DFT-r2SCAN run on intermetallic In3Sn (space group Cmmm, No. 65), +1.5% biaxial strain in the (010) plane finished: cell volume per atom = 27.1 Å^3/atom
PET-OMat-S (machine-learned potential) run on titanium aluminum oxide (Ti2AlO4) (space group Fd-3m, No. 227), at 9 GPa finished: cell volume per atom = 10.0 Å^3/atom
GFN1-xTB (tight binding) run on Ti2CN (space group P4/mmm, No. 123), +0.5% biaxial strain in the (100) plane finished: cell volume per atom = 9.6 Å^3/atom
SevenNet-l3i5 (machine-learned potential) run on MgMnTe2 (space group Cm), +2.25% uniaxial strain along [001] finished: cell volume per atom = 33.8 Å^3/atom
DFT-PBEsol run on intermetallic Mo3Ru6Co (space group P3m1, No. 156), -0.75% biaxial strain in the (0001) plane finished: cell volume per atom = 13.6 Å^3/atom
MACE-MPA-0 (machine-learned potential) run on half-Heusler ScNiBi finished: cell volume per atom = 20.5 Å^3/atom
DFT-r2SCAN run on lanthanum aluminum iron oxide (La4Al3FeO12) (space group Im-3m, No. 229), -1.2% biaxial strain in the (001) plane finished: cell volume per atom = 10.8 Å^3/atom
PET-OMAD-S (machine-learned potential) run on lanthanum gold silicide (LaAu2Si2) (space group I4/mmm, No. 139) finished: cell volume per atom = 19.0 Å^3/atom [measured: volume = 19.15 Å³/atom (diffraction)]
DFT (LDA) run on Mg2SnSiN4 (space group I-4, No. 82), +0.8% uniaxial strain along [001] finished: cell volume per atom = 12.0 Å^3/atom
PET-MAD-S 1.6 (machine-learned potential) run on scandium lead sulfide (Sc2PbS4) (space group Pnma, No. 62) finished: cell volume per atom = 21.7 Å^3/atom [measured: volume = 21.40 Å³/atom (diffraction)]
PET-OMat-S (machine-learned potential) run on tungsten vanadium oxide (WVO4) (space group P21/c, No. 14), +1.6% biaxial strain in the (010) plane finished: cell volume per atom = 11.7 Å^3/atom
MACE-MPA-0 (machine-learned potential) run on rhombohedral AgBiSe2 (space group R-3m, No. 166), -1.5% uniaxial strain along [0001] finished: cell volume per atom = 25.2 Å^3/atom [measured: unstrained AgBiSe2 (R-3m): volume = 24.77 Å³/atom (diffraction)]
PET-OMat-S (machine-learned potential) run on CsPbBr2I (space group P4/mmm) finished: cell volume per atom = 46.3 Å^3/atom
DFT-PBE run on intermetallic Au2Cu (space group P-3m1, No. 164), +0.75% biaxial strain in the (0001) plane finished: cell volume per atom = 16.3 Å^3/atom
DFT-r2SCAN run on sodium niobium nitride (NaNbN2) (space group R-3m, No. 166), +2% uniaxial strain along [1-100] finished: cell volume per atom = 12.0 Å^3/atom
MACE-MPA-0 (machine-learned potential) run on lithium tantalum oxide (LiTaO3) (space group Pnma, No. 62) finished: cell volume per atom = 10.9 Å^3/atom [measured: LiTaO3 (R3c): volume = 10.57 Å³/atom (293 K, diffraction)]
PBE+U run on lanthanum zinc chromium oxide (La2Zn2CrO7) (space group P-421m, No. 113) finished: cell volume per atom = 14.6 Å^3/atom
DFT (LDA) run on ordered HgS0.5Se0.5 (space group P3m1, No. 156) finished: cell volume per atom = 26.4 Å^3/atom
DFT-PBEsol run on intermetallic V2RuFe (space group P4/mmm, No. 123) finished: cell volume per atom = 12.4 Å^3/atom
PBE+D3(BJ) run on ordered GaTe0.5Se0.5 (space group R3m, No. 160) finished: cell volume per atom = 27.2 Å^3/atom
GFN1-xTB (tight binding) run on Ga4AlSbAs4 (space group I-4m2, No. 119) finished: cell volume per atom = 24.5 Å^3/atom
EAM (force field) run on intermetallic Mg2Cu (space group P6222, No. 180) (remark: doubtful: it relaxed to a cell whose proportions differ from the given one's by over 8%) finished: cell volume per atom = 19.6 Å^3/atom [measured: Mg2Cu (Fddd): volume = 18.22 Å³/atom (diffraction)]
PET-MAD-S 1.6 (machine-learned potential) run on Ga6P5As (space group P-4m2, No. 115), +0.5% uniaxial strain along [100] finished: cell volume per atom = 20.7 Å^3/atom
PET-MAD-S 1.6 (machine-learned potential) run on Sr2MgGe2O7 (space group P-421m) finished: cell volume per atom = 14.8 Å^3/atom
SevenNet-l3i5 (machine-learned potential) run on magnesium yttrium lutetium germanide (MgYLuGe2) (space group Cmmm, No. 65) finished: cell volume per atom = 21.9 Å^3/atom
DFT-PBE run on rubidium lanthanum hafnium sulfide (RbLaHf2S6) (space group P4/mmm, No. 123) finished: cell volume per atom = 24.3 Å^3/atom
SevenNet-0 (machine-learned potential) run on Cd3SSe2 (space group Cc, No. 9) finished: cell volume per atom = 28.7 Å^3/atom
DFT (LDA) run on potassium copper niobium nitride (KCuNbN2) (space group P-4m2, No. 115) finished: cell volume per atom = 16.1 Å^3/atom
DFT-PBEsol run on Ti2Ta2Si3Ge (space group Pmm2, No. 25), +3.6% biaxial strain in the (001) plane finished: cell volume per atom = 15.7 Å^3/atom
DFT-PBEsol run on Sn2Ge3Si3 (space group Cm), -2% uniaxial strain along [100] finished: cell volume per atom = 23.9 Å^3/atom
MACE-MPA-0 (machine-learned potential) run on In5GaSbAs5 (space group Cm) finished: cell volume per atom = 29.8 Å^3/atom
PET-OMAD-S (machine-learned potential) run on intermetallic Ag3Cu3Sn2 (space group Pmm2, No. 25), +1.5% biaxial strain in the (001) plane finished: cell volume per atom = 16.2 Å^3/atom